With HSE, we obtain for CsBeF3 (space group Pm-3m) a calculated minimum vertical gap between the valence and conduction bands of 7.48 eV. With r²SCAN, we obtain for AlLuC (space group Cmcm, No. 63) a crystal density of 7.73 g/cm³, a decomposition energy (negative if stable) of 2 meV/atom, an E$_{coh}$ of 5.74 eV per atom and an electronic density of states at the Fermi level N(E$_{F}$) of 0.11 per eV per atom. Calculations on NiBa$_{7}$Ge (space group P-6m2, No. 187) with r²SCAN yield a highest magnetic moment on any atom of 0.21 Bohr magnetons, a volume magnetization μ$_{0M}$ of 0.03 T and a Fermi-level spin polarization magnitude of 23 %. With r2SCAN+rVV10, we obtain for Sc$_{2}$CBr$_{2}$ (space group R-3m, No. 166) a calculated minimum vertical gap between the valence and conduction bands of 1.42 eV. With r²SCAN, we obtain for Ga$_{2}$HgTe$_{4}$ (space group Pc, No. 7) an E$_{form}$ of -0.37 eV per atom. With phonons alone in r2SCAN, at 300 K, we obtain for Pd$_{2}$YLiAs$_{2}$ (space group P-3m1, No. 164) an electron MFP at 300 K from r²SCAN of 4.8 nm. With r²SCAN, we obtain for Li5ReN4 (space group Pmmn) (remark: without LO-TO splitting) a highest phonon wavenumber at q = 0 (without LO–TO splitting) of 963 cm-1. With r2SCAN+D4, we obtain for BiAgI$_{4}$ (space group P2/m, No. 10) a volume per atom of 38.7 Å³ per atom. Calculations on ScSCNCl$_{2}$ (space group Pmc2$_{1}$, No. 26) with r2SCAN+rVV10 yield a wavenumber of the softest optical phonon of 27 cm-1, an ω$_{max}$(Γ) with LO–TO splitting of 2170 cm-1, a combined spectral width of the hyperbolic regions of 231 cm-1 and an ω$_{min}$ of the polar optical modes of 136 cm-1. Calculations on HgBeCl4 (space group P42/m) with a learned potential, harmonic, on a structure that the potential relaxed and DFT didn't yield a lowest zone-center optical phonon frequency (MLIP, imaginary shown as negative) of 19 cm-1, a highest Γ-point phonon frequency without LO-TO splitting (machine-learning potential) of 711 cm-1, a minimum phonon frequency over cell-doubling q-points with a machine-learned interatomic potential (negative values denote imaginary frequencies) of 10 cm-1, a most negative phonon frequency (MLIP, 0 if no imaginary modes) of 0 cm-1, a MLIP maximum phonon frequency of 711 cm-1 and a mean phonon frequency ⟨ω⟩ (MLIP) of 217 cm-1. Calculations on Pt$_{3}$IrSr$_{4}$P$_{4}$ (space group R3, No. 146) with r²SCAN yield a crystal density of 7.99 g/cm³, a decomposition energy (negative if stable) of 2 meV/atom, an E$_{coh}$ of 4.97 eV per atom and an electronic density of states at the Fermi level N(E$_{F}$) of 0.64 per eV per atom. With r2SCAN+rVV10, we obtain for CdI$_{3}$ (space group Pmmn, No. 59) a crystal density of 4.84 g/cm³, a decomposition energy (negative if stable) of 74 meV/atom, an E$_{coh}$ of 1.88 eV per atom and an electronic density of states at the Fermi level N(E$_{F}$) of 0.11 per eV per atom. With r2SCAN+rVV10, we obtain for Zn$_{2}$P$_{2}$Se$_{6}$ (space group C2/m, No. 12) an ε$_{s}$ of 15.3. With r2SCAN+D4, we obtain for TiS$_{2}$ (space group R-3m, No. 166) an E$_{form}$ of -1.50 eV per atom. Measurements on TiS2 (P-3m1) find a formation enthalpy of -407 kJ/mol, or -1.406 eV/atom (powder, thermochemical tables of Kubaschewski et al.). With r²SCAN, we obtain for Rb2Sr2W3O12 (space group R-3) an E$_{form}$ of -2.56 eV per atom. Calculations on Cd$_{2}$PI (space group Pmc2$_{1}$, No. 26) with r²SCAN yield a crystal density of 4.98 g/cm³, a decomposition energy (negative if stable) of 5 meV/atom and an E$_{coh}$ of 2.09 eV per atom.